Calculated properties

As measured, CuAlO2 (R-3m) at ambient pressure has an electronic permittivity of 3.6 (single crystal, along c, refractive index from interference fringes). 2H-CuAlO2 [P63/mmc] (at 12 GPa) was studied in PBEsol, where its minimum optical phonon frequency ω_min at the Γ point (imaginary modes negative) equals 64.74 cm⁻¹ and its average ε_∞ equals 5.818.
ZnHg4SeTe4 [I-4, tetragonal] was studied in SevenNet-l3i5 (machine-learned potential), where its minimum optical phonon frequency ω_min at the Γ point (imaginary modes negative) equals 21.99 cm⁻¹.
Cd5SeTe4 [Imm2, orthorhombic] was studied in Stillinger-Weber (force field), where its minimum optical phonon frequency ω_min at the Γ point (imaginary modes negative) equals 46.69 cm⁻¹.
WHf [Pm-3m, cubic] (+1.6% (110) biaxial strain) was studied in PET-OMAD-S (machine-learned potential), where its minimum optical phonon frequency ω_min at the Γ point (imaginary modes negative) equals 157.6 cm⁻¹.
Within SevenNet-0 (machine-learned potential), TiHfC2 [R3m] is found to have a minimum optical phonon frequency ω_min at the Γ point (imaginary modes negative) of 104.5 cm⁻¹.
AuAg2Sb [P3m1] was studied in PET-OMat-S (machine-learned potential), where its minimum optical phonon frequency ω_min at the Γ point (imaginary modes negative) equals 28.23 cm⁻¹.
HfSe [P-6m2] was studied in SevenNet-0 (machine-learned potential), where its minimum optical phonon frequency ω_min at the Γ point (imaginary modes negative) equals 138.5 cm⁻¹.
PtMnAs [F-43m, cubic] was studied in PBEsol, where its minimum optical phonon frequency ω_min at the Γ point (imaginary modes negative) equals 172.6 cm⁻¹.
Within MACE-MPA-0 (machine-learned potential), tetragonal SrC2 is found to have a minimum optical phonon frequency ω_min at the Γ point (imaginary modes negative) of 198.5 cm⁻¹.
When unstrained NbKO3 (Amm2) is measured, the electronic permittivity is 4.69. Within PBE, rhombohedral NbKO3 (ε = +2% along [0001], all other strain components zero) is found to have a minimum optical phonon frequency ω_min at the Γ point (imaginary modes negative) of 161.6 cm⁻¹ and an average ε_∞ of 4.929.
WCdMg2Se6 [Imm2, orthorhombic] was studied in PET-OMAD-S (machine-learned potential), where its minimum optical phonon frequency ω_min at the Γ point (imaginary modes negative) equals -33.67 cm⁻¹.
Within CHGNet 0.3.0 (machine-learned potential), WTiO4 [Cmmm] (remark: doubtful: it relaxed to a cell whose proportions differ from the given one's by over 8%) is found to have a minimum optical phonon frequency ω_min at the Γ point (imaginary modes negative) of -238.3 cm⁻¹.
Cs2AuPI6 [P4/mmm] was studied in MACE-MPA-0 (machine-learned potential), where its minimum optical phonon frequency ω_min at the Γ point (imaginary modes negative) equals -161.8 cm⁻¹.
NbTaC2 [R-3m, rhombohedral] (+2.25% strain applied along the [0001] axis) was studied in PBEsol, where its minimum optical phonon frequency ω_min at the Γ point (imaginary modes negative) equals 94.12 cm⁻¹.
MgSrO2 [R-3m, rhombohedral] was studied in LDA, where its minimum optical phonon frequency ω_min at the Γ point (imaginary modes negative) equals 162.9 cm⁻¹, its average ε_∞ equals 3.821, its n_∞ (orientational average) equals 1.955 and its n_e − n_o equals 0.003.
Within PBEsol, SnGeSi4N8 [Pm, monoclinic] is found to have a minimum optical phonon frequency ω_min at the Γ point (imaginary modes negative) of 94.32 cm⁻¹, an average ε_∞ of 4.775 and a n_∞ (orientational average) of 2.185.
TaSiC2 [P3m1, trigonal] was studied in PET-OMAD-S (machine-learned potential), where its minimum optical phonon frequency ω_min at the Γ point (imaginary modes negative) equals 44.97 cm⁻¹.
Within optB88-vdW, MgZnO2 [P3m1] (+1% biaxial strain in the (0001) plane) is found to have a minimum optical phonon frequency ω_min at the Γ point (imaginary modes negative) of 148.3 cm⁻¹.
Within SevenNet-l3i5 (machine-learned potential), Zr10AlSi6Sn [P-31m, trigonal] is found to have a minimum optical phonon frequency ω_min at the Γ point (imaginary modes negative) of 85.92 cm⁻¹.
SnGaNi [I4mm, tetragonal] was studied in PET-OMat-S (machine-learned potential), where its minimum optical phonon frequency ω_min at the Γ point (imaginary modes negative) equals 30.89 cm⁻¹.
ZnHgS2 [P3m1, trigonal] (+1.6% strain applied along the [0001] axis) was studied in PET-MAD-S 1.6 (machine-learned potential), where its minimum optical phonon frequency ω_min at the Γ point (imaginary modes negative) equals 38.33 cm⁻¹.
Within PBEsol, Cd2AsCl [P3m1] (+1% uniaxial strain along [0001]) is found to have a minimum optical phonon frequency ω_min at the Γ point (imaginary modes negative) of 30.42 cm⁻¹.
Within PBEsol, D022 Al3Nb (ε = +3.6% along [001], all other strain components zero) is found to have a minimum optical phonon frequency ω_min at the Γ point (imaginary modes negative) of 157.5 cm⁻¹.
Within PET-MAD-S 1.6 (machine-learned potential), SnZrSe4 [P-4m2, tetragonal] is found to have a minimum optical phonon frequency ω_min at the Γ point (imaginary modes negative) of 46.73 cm⁻¹.